compound  space group  functional  remark  volume [Å³ per atom]  observed
ZrKO₃  No. 12  DFT-PBEsol  -  14.3  -
Zn₃Sr  No. 12  DFT-PBEsol  doubtful: it relaxed to a cell whose proportions differ from the given one's by over 8%  19.6  -
SnTiZr  No. 189  DFT-PBEsol  -  20.3  -
C14 Zn₂Ti  No. 194  DFT-PBEsol  -  14.4  volume = 15.19 Å³/atom (diffraction)
Ga₂Ni₄Sr  No. 140  MACE-MPA-0 (machine-learned potential)  -  15.4  -
WHfSiGe3  C2  PET-OMat-S (machine-learned potential)  -  16.1  -
Al₅Rh₄Nb  No. 123  PET-MAD-S 1.6 (machine-learned potential)  -  14.0  -
Zn₄CdS₃Te₂  No. 44  r2SCAN+D3(BJ)-ATM  -  23.8  -
Ti₅B₃Si₂  No. 12  PET-MAD-S 1.6 (machine-learned potential)  -  13.4  -
CuNiCo₂  No. 156  EAM (force field)  -  11.3  -
In3GaSb4  Pm-3m  SevenNet-0 (machine-learned potential)  -  27.9  -
Ni₂MgCa₂  No. 71  DFT (r2SCAN)  -  20.9  -
scandium vanadate  No. 63  hybrid DFT (HSE06)  -  13.1  ScVO4 (I41/amd): volume = 11.79 Å³/atom (296 K, diffraction)
Pt4Ni3Ga  I4/mmm  DFT (r2SCAN)  doubtful  13.4  -
Cs2SrMgBi2  P-4m2  hybrid DFT (HSE06)  -  44.5  -
Ga₂Mg₂S₂Se₃  No. 164  HSE06+D3  -  22.1  -